monoclinic MoW₂S₄Te₂ (Cm), uniaxial strain ε = +2% along [010]
functional: PET-MAD-S 1.6+D3(BJ) (machine-learned potential)
average volume per atom: 21 Å³ per atom

MoW7 (P4/mmm)
functional: GFN1-xTB (tight binding)
average volume per atom: 17 Å³ per atom

rhombohedral PrRbSe₂ (R3̄m), 1.5 GPa
functional: CHGNet 0.3.0 (machine-learned potential)
average volume per atom: 32 Å³ per atom
experimental value: PrRbSe2 (R-3m) at ambient pressure: volume 32.34 Å³/atom (153 K, diffraction)

Ti3CrAl2C2 (P3m1)
functional: SevenNet-0 (machine-learned potential)
average volume per atom: 13 Å³ per atom

ScCuV2O7 (C2)
functional: r2SCAN-L
average volume per atom: 13 Å³ per atom

hexagonal WS₂ (P6̄m2)
functional: rev-vdW-DF2
average volume per atom: 19 Å³ per atom
experimental value: WS2 (R3m): volume 17.74 Å³/atom (diffraction)

tetragonal Cr₈NbTaHf₂ (P4̄m2)
functional: MS-B86bl
average volume per atom: 14 Å³ per atom

rhombohedral BiSrF₆ (R3̄m), 8 GPa
functional: r²SCAN
average volume per atom: 13 Å³ per atom

tetragonal BiSnTl (I4mm)
functional: PBEsol
average volume per atom: 29 Å³ per atom

Pt6Cu3AlIn2 (C2/m)
functional: PBEsol
average volume per atom: 15 Å³ per atom

orthorhombic Al₄Ga₂InP₇ (Imm2)
functional: r²SCAN
average volume per atom: 21 Å³ per atom

cubic PbCoIrMn (F4̄3m)
functional: HSE06
average volume per atom: 16 Å³ per atom

orthorhombic Al₄Cu₃IrTa₄ (Amm2), 10 GPa
functional: PBEsol
average volume per atom: 14 Å³ per atom

orthorhombic GeI₃F (Pnma), 4.5 GPa
functional: r2SCAN+D3(BJ)
average volume per atom: 30 Å³ per atom

trigonal PtCo (P3̄m1)
functional: SevenNet-l3i5 (machine-learned potential)
remark: doubtful: it relaxed to a cell whose proportions differ from the given one's by over 8%
average volume per atom: 14 Å³ per atom
experimental value: PtCo (P4/mmm): volume 13.34 Å³/atom (diffraction)

hexagonal MnTe (P6₃/mmc)
functional: PBEsol
remark: not the ground state
average volume per atom: 21 Å³ per atom
experimental value: MnTe (Fm-3m): volume 26.73 Å³/atom (diffraction)